Simulation summary

Compound & Symmetry & System & Method & Remark & Result & lab value \\
\hline
HfO$_4$Sn & Cmmm & (100) facet, film thickness 6.8 Å & DFT (LDA) & - & electron affinity χ 6.33 eV & - \\
Li3TlTeSe2 & P4/mmm & - & DFT-PBE & doubtful: the cell and its end members may not have kept one structure & alloy formation enthalpy from the Pm$\bar{3}$m parent compounds Li$_3$TlTe$_3$ and Li$_3$TlSe$_3$ 18.55 meV atom⁻¹ & - \\
CsI$_6$RbSn & F$\bar{4}$3m & - & DFT-PBEsol & - & ω$_{max}$(Γ) of the simulation cell 158.3 cm⁻¹ & - \\
SnSi2S3O3 & P1 & - & HSE06@PBE & - & theoretical bandgap 3.10 eV & - \\
Ga$_3$Pt$_2$ & P$\bar{3}$m1 & - & DFT-PBE & - & density of states N(E) averaged over approximately E$_F$ ± 0.4 eV 0.228 states/eV per atom & - \\
cobalt antimony sulfide & P2$_1$3 & (001) facet, film thickness 5.8 Å & LAK & doubtful: it includes the strain energy of another functional's geometry & surface energy 0.79 J m-2 & - \\
hcp iridium & P6$_3$/mmc & (0001) facet, film thickness 11.1 Å & DFT-r2SCAN & - & density of states N(E) averaged over approximately E$_F$ ± 0.2 eV 1.089 states/eV per atom & - \\
CoMn & R$\bar{3}$m & (10$\bar{1}$0) facet, film thickness 4.9 Å & DFT-PBE & doubtful & density of states N(E) averaged over approximately E$_F$ ± 0.2 eV 1.925 states/eV per atom & - \\
europium hexaboride & Pm$\bar{3}$m & (110) facet, film thickness 5.8 Å & PET-OMat-S (machine-learned potential) & - & surface energy 2.62 J m-2 & - \\
CGeSn$_2$ & R3m & (11$\bar{2}$0) facet, film thickness 3.9 Å & revPBE & - & electron affinity χ 3.88 eV & - \\
AsGa$_3$Sb$_2$ & Pm & Ti replacing Ga (Ti$_\text{Ga}$) (site 3 of 6), sublattice concentration 1/12 & DFT-r2SCAN & - & theoretical width of the largest electronic gap close to E$_F$ 0.307 eV; theoretical E$_{LUMO}$ − E$_{HOMO}$ 0.000 eV & - \\
lead & - & (0001) slab, about 12 Å thick, with indium in place of the outermost lead & revPBE & - & workfunction 3.73 eV & - \\
CaSn & Cmcm & (010) facet, film thickness 22.6 Å & DFT (LDA) & - & surface energy 0.50 J m-2 & - \\
C$_3$GeSn$_4$ & P$\bar{4}$3m & - & PET-OMAD-S (machine-learned potential) & - & mean atomic volume 18.7 Å^3/atom & - \\
BiI$_6$Sb & P312 & - & MACE-MPA-0+D3(BJ) (machine-learned potential) & - & formation energy -0.77 eV/atom & - \\
PdSSe & Pca2$_1$ & - & DFT-PBEsol & - & cell length a 7.565 angstrom; lattice parameter b 5.703 angstrom; c 5.599 angstrom; density ρ 5.979 g/cm3; average nearest-neighbor distance 2.276 angstrom; mean interatomic distance between selenium and its 3 nearest neighbouring atoms 2.374 angstrom & - \\
CoCu$_2$Ni & Pmmm & - & DFT (LDA) & - & density of states N(E) averaged over approximately E$_F$ ± 0.2 eV 1.257 states/eV per atom; average electron speed at the Fermi level 2.373 10⁵ m/s; spin polarization around the Fermi energy -64.73 %; largest atomic spin magnetic moment 1.523 Bohr magnetons & - \\
rutile VO2 & P42/mnm & (100) surface, 4.6 Å film & DFT-PBE & - & surface energy 0.59 J m-2 & - \\
CGeSi$_2$ & P3m1 & neutral Si antisite on the Ge site (Si$_\text{Ge}$) (site 2 of 2), 32-atom simulation cell, with respect to the elemental phases & SCAN & doubtful: it includes the strain energy of another functional's geometry & E$_f$ -0.34 eV & - \\
B31 nickel monosilicide & - & - & DFT-PBE & - & mean atomic volume 12.2 Å^3/atom & volume = 12.09 Å³/atom (diffraction) \\
CoCu2Au3In6 & P2/m & - & DFT (LDA) & doubtful: it includes the strain energy of another functional's geometry & alloy formation enthalpy from the Cmmm parent compounds CoAuIn$_2$ and CuAuIn$_2$ -23.11 meV atom⁻¹ & - \\
Al$_5$Cu$_4$Fe & P4/mmm & Co replacing Fe (Co$_\text{Fe}$), sublattice concentration 1/4 & DFT-PBE & - & density of states N(E) averaged over approximately E$_F$ ± 0.4 eV 0.307 states/eV per atom & - \\
MoN$_2$W & P3m1 & - & DFT-PBEsol & - & density of states N(E) averaged over approximately E$_F$ ± 0.4 eV 0.410 states/eV per atom & - \\
Cu$_3$NaSe$_4$Ti & P$\bar{4}$3m & Cd replacing Na (Cd$_\text{Na}$), sublattice concentration 1/4 & DFT-PBE & - & ΔE$_{sub}$ 2.29 eV & - \\